Simulation summary

MgCdS2 in P3m1, (11-20) surface, 4.1 Å film / GGA-PBE / electron affinity 3.54 eV
VNbO4 (100) in I-4m2, No. 119, 5.8 Å thick / GGA-PBEsol / surface energy 0.81 J/m2
FeNiI4 in P2_1/m, No. 11, free-standing 2D crystal, 1 ML / rVV10 / calculated band gap 0.00 eV
GaSb-I (110), 13.2 Å thick / PBE+D3(BJ) / electron affinity 4.09 eV; vs experiment: electron affinity = 4.06 eV (single crystal, (110) face, photoelectric threshold minus gap)
Ga4TeS3Se2 in P1 / GGA-PBE (remark: doubtful) / hole mass (harmonic mean over directions) 0.387 m_e
In3Al2As2Sb3 (100) in Imm2, No. 44, 4.4 Å thick / PBE+D3(BJ) (remark: doubtful: it includes the strain energy of another functional's geometry) / surface energy 0.55 J/m2
TiSiN2O in Cc, No. 9 / SevenNet-l3i5 (machine-learned potential) / volume 14.4 Å³/atom
Co2PtPdSi2 in P-4m2 / GGA-PBE / bulk modulus 188 GPa
zinc-blende CdTe (110), 7.0 Å thick / PBE+D3(BJ) / electron affinity 3.81 eV; vs experiment: CdTe (zinc blende, F-43m): electron affinity = 4.28 eV (300 K)
SrCaScVO6 in I-4, No. 82 / GGA-PBE / volume 12.1 Å³/atom
InAl2N3 in P3m1, Cd substituting for Al (site 2 of 4), 1 in 12 / r²SCAN / net spin moment of the cell 0.996 μB / largest spin moment on one atom 0.401 μB
MgZnSnSiO6 in R3, No. 146 / rigid-ion Morse (force field) / shear modulus (Hill average) 67.97 GPa / Young's modulus (Hill average) 177.8 GPa / elastic constant C11 323.8 GPa / elastic constant C12 137.2 GPa / elastic constant C13 64.97 GPa / elastic constant C33 240.7 GPa
zinc-blende AlAs in F-43m, No. 216 / GGA-PBE / volume 23.5 Å³/atom; vs experiment: volume = 22.67 Å³/atom (diffraction)
Bi2Sb2S3Te2Se in Cm, No. 8, free-standing 2D crystal, 1 ML / revPBE+D3(BJ) (remark: doubtful) / electron affinity 4.15 eV
Rb2KFeF6 in Fm-3m / GGA-PBEsol / lattice constant a 8.853 Å; vs experiment: a = 8.867 Å (cubic elpasolite)
Mg2Cd2SeTe3 in Pmmm, No. 47, neutral Cd_Mg, relative to the pure elements, supercell of 32 atoms / MACE-MPA-0 (machine-learned potential) / defect formation energy 1.10 eV
InGa2As3 in Imm2, (010) surface, 6.2 Å film / SCAN / ionization energy 5.17 eV
Al3P2As (11-20) in P3m1, No. 156, 5.9 Å thick / PBE+D3(BJ) (remark: doubtful: it includes the strain energy of another functional's geometry) / surface energy 1.15 J/m2
CoMnCTe (100) in Pmn2_1, No. 31, 8.8 Å thick / GGA-PBEsol / surface energy 0.11 J/m2
SnGe5 in C2/m, (001) surface, 10.7 Å film, hydrogen-capped / GGA-PBE / electron affinity 4.09 eV
CaMgCdS3 in P-62m, No. 189 / BLYP / mean electron mass 0.24 m_e
AsSbSTe2, neutral Sb_Te (3-fold site) in a sheet, biaxial strain ε∥ = +1.6%, cell size 35 atoms, pure-element references / LDA / defect formation energy 0.64 eV
beta-Nb2C in P-31m / GGA-PBE / density of states within about 0.4 eV of the Fermi level 0.487 states/eV per atom
Ga4Se3S in P3m1, No. 156, neutral v_Se (site 1 of 3), cell size N_atoms = 32 / vdW-DF-cx (remark: doubtful) / calculated widest gap near the Fermi level 0.330 eV
ScSbTe3 in P2/m, No. 10 / PBE+D3(BJ) / volume 30.2 Å³/atom
2H-AgCoO2 (11-20) in P6_3/mmc, No. 194, 4.3 Å thick / GGA-PBEsol / mean distance to the nearest neighbour 1.880 Å / distance between the film's outermost nuclei 2.762 Å / shortest distance between two atoms 1.803 Å
Ti4NbN5 (001) in Immm, No. 71, 22.6 Å thick / PET-OMAD-S (machine-learned potential) / surface energy 2.89 J/m2
MgSnN2 (11-20) in P3m1, No. 156, 8.6 Å thick / HSE03 / electron affinity 4.75 eV
Sb2Te3 in R-3m, No. 166, free-standing 2D crystal, 2-layer-thick film / PBEsol+D3(BJ) / ionization energy 4.53 eV
CuYOS in R3m, No. 160 / GGA-PBEsol / calculated smallest direct gap 1.052 eV
ilmenite-type MgSnO3 (0001), 9.4 Å thick / LDA / surface energy 1.23 J/m2
rock-salt NaCl (110) in Fm-3m, No. 225, 18.1 Å thick / PET-OMat-S (machine-learned potential) / surface energy 0.32 J/m2; vs experiment: NaCl (Fm-3m): surface energy = 0.3 J/m² (single crystal)